DFT results

| crystal | symmetry | functional | ΔEf [eV/atom] | experiment |
|---|---|---|---|---|
| UThN₂ | R3̄m, No. 166 | PBE | -1.39 | - |
| W₁₀C₉ | R3̄m, No. 166 | r2SCAN | -0.12 | - |
| PdNa₄Se₃ | Immm, No. 71 | optB86b-vdW | -0.85 | - |
| Rh₈Ca₃B₆ | Fmmm, No. 69 | r2SCAN | -0.70 | - |
| FeNiNaF₆ | R3, No. 146 | r2SCAN+U | -2.61 | - |
| Ge₄S₃Cl₂ | P3̄m1, No. 164 | rev-vdW-DF2 | -0.49 | - |
| NbNaS₂ | P6₃/mmc, No. 194 | r2SCAN | -1.43 | - |
| YNaCl₄ | P2/c, No. 13 | r2SCAN+rVV10 | -2.51 | - |
| Ta4V2N3 | C2/m | r2SCAN | -1.02 | - |
| PtK₂Te | P6₃/mmc, No. 194 | r2SCAN | -0.60 | - |
| CeRh3C | Pm-3m | r2SCAN | -0.41 | - |
| bonshtedtite (Na₃FeCO₇P) | - | r2SCAN+U | -2.16 | - |
| ZrUTe₈ | P4/mcc, No. 124 | r2SCAN | -0.62 | - |
| BaZrN2 | R-3m | r2SCAN+rVV10 | -1.43 | - |
| α-AlNa₃F₆ | - | PBE0 | -3.28 | formation enthalpy -3312 kJ/mol (298 K, Kubaschewski's thermochemical tables) |
| CdCs₂I₂Cl₄ | P4/mmm, No. 123 | r2SCAN+rVV10 | -1.52 | - |
| Fe₂HgO₄ | Fd3̄m, No. 227 | r2SCAN+U | -1.29 | - |
| Al₃InP₄ | Pm, No. 6 | HSE06 | -0.62 | - |
| VMnO₃ | R3̄, No. 148 | r2SCAN | -2.40 | - |
| Co₂CsCl₅ | Cmmm, No. 65 | r2SCAN+U+rVV10 | -1.33 | - |
| OsCrO₄ | Pnc2, No. 30 | r2SCAN | -1.66 | - |
| Os₂NiCeB₂ | Cmmm, No. 65 | r2SCAN | -0.49 | - |
| MnAg₂O₂ | R3̄m, No. 166 | r2SCAN+rVV10 | -1.18 | - |
| K3Lu5O9 | P-31m | HSE06 | -3.00 | - |
| Zn₃CdS₄ | P4̄3m, No. 215 | HSEsol | -0.91 | - |
| V₃Fe₂Li₃O₈ | P1̄, No. 2 | r2SCAN+U | -2.20 | - |
| Bi₃Hg₂K₃ | Cmcm, No. 63 | r2SCAN+rVV10 | -0.39 | - |
| tetragonal YOCl | P4/nmm, No. 129 | r2SCAN+rVV10 | -3.50 | formation enthalpy -1005 kJ/mol (powder, 298 K, solution calorimetry in 4 N HCl) |
| Ir₂SiS₃ | P2₁, No. 4 | r2SCAN | -0.61 | - |
| PdCoAs | P6̄2m, No. 189 | r2SCAN | -0.19 | - |
| SnAg₂Te₃ | P3̄m1, No. 164 | r2SCAN+rVV10 | -0.12 | - |
| CuS | R3m, No. 160 | PBE | -0.05 | CuS (hexagonal, P63/mmc): formation enthalpy -53 kJ/mol |